compound; symmetry; system; measured; functional; remark; result
Ca₃BeN₂O; P4/mmm, #123; -; -; SevenNet-0 (machine-learned potential); -; bulk modulus 86 GPa
intermetallic ZrPdSn; F4̄3m, #216; under biaxial strain of +2% in the (111) plane, other dimensions fixed; -; DFT (PBEsol); -; lowest optical phonon at the zone centre (negative if imaginary) 162.8 cm⁻¹
LiSiNO; R3m; -; -; SevenNet-l3i5 (machine-learned potential); -; lowest optical phonon at the zone centre (negative if imaginary) 230.4 cm⁻¹
NaPbSb; P63mc; -; -; PET-MAD-S 1.6+D3(BJ) (machine-learned potential); -; volume 31 Å³ per atom
Ga₂AlBP₄; I4̄2m, #121; -; -; GFN1-xTB (tight binding); -; volume 19 Å³ per atom
TiW₅Si₄ (titanium tungsten silicide); P4/mmm, #123; -; -; MACE-MPA-0 (machine-learned potential); -; energy of formation 0.0 eV per atom
CaIrAl4Si2; P4/mmm; -; -; DFT-LDA; -; density of states within about 0.2 eV of the Fermi level 0.203 states/eV per atom
TaNiCuSi₂ (tantalum nickel copper silicide); I4̄m2, #119; -; -; r2SCAN meta-GGA; -; volume 13 Å³ per atom
Nb2MoZn; P4/mmm; -; -; HSEsol; -; volume 16 Å³ per atom
orthorhombic CsPbBr3; Pnma; +1.6% uniaxial strain along [001]; -; DFT (PBEsol); -; "lowest optical phonon at the zone centre (negative if imaginary) 18.02 cm⁻¹; mean electronic relative permittivity 4.058; long-wavelength refractive index (mean over directions) 2.014"
AgGaTe₂ (silver gallium telluride); I4̄2d, #122; -; -; MACE-MPA-0 (machine-learned potential); without LO-TO splitting; top optical phonon 182 cm⁻¹
intermetallic Mg₂PdNi; P4/mmm, #123; -; -; DFT (PBEsol); -; volume 15 Å³ per atom
SnMgSe₂ (tin magnesium selenide); P6₃mc, #186; -; -; optB88-vdW; -; volume 30 Å³ per atom
Be₂Zn₃CdSeS₃Te₂; P1, #1; -; -; r2SCAN meta-GGA; -; static permittivity 10
NaO (sodium oxide); P4₂/mnm, #136; -; -; r2SCAN meta-GGA; -; theoretical smallest direct gap 3.002 eV
antiperovskite La3InO; Pm-3m; -; band gap 0 eV (perovskite, a metal, no gap); sX-LDA; -; theoretical band gap 0.0 eV
zinc-blende ZnSe; F4̄3m, #216; +2.25% shear, axes [110] and [001]; unstrained ZnSe (F-43m): band gap 2.58 eV (298 K); sX-LDA; -; theoretical smallest direct gap 2.227 eV
Ba₃Sr₃S₂Se₄; C2, #5; -; -; MACE-MPA-0+D3(BJ) (machine-learned potential); -; volume 32 Å³ per atom
intermetallic TiCu₂Al; F4̄3m, #216; -; TiCu2Al (Fm-3m): volume 13.66 Å³/atom (diffraction); DFT (PBEsol); -; volume 13 Å³ per atom
intermetallic Li₂IrGa; F4̄3m, #216; -; -; DFT (PBEsol); -; "density of states within about 0.2 eV of the Fermi level 0.286 states/eV per atom; mean Fermi velocity 8.358 10⁵ m/s; Drude plasma energy (mean over directions) 6.573 eV; resistivity times mean free path, ρλ (mean over directions) 10.11 10⁻¹⁶ Ω m²"
CsRbNa₂Zr₂O₆; Amm2, #38; -; -; r²SCAN+D3(BJ); -; theoretical band gap 4.5 eV
chalcopyrite InGaP₂; -; -; -; r2SCAN meta-GGA; -; energy of formation -0.4 eV per atom
Na2YSbTe4; P2/m; -; -; DFT (PBEsol); -; bulk modulus 31 GPa
Ga₃AlP₃Sb; R3m, #160; same cell size and shape as Ga₃AlP₃As; -; DFT (PBEsol); without LO-TO splitting; top optical phonon 475 cm⁻¹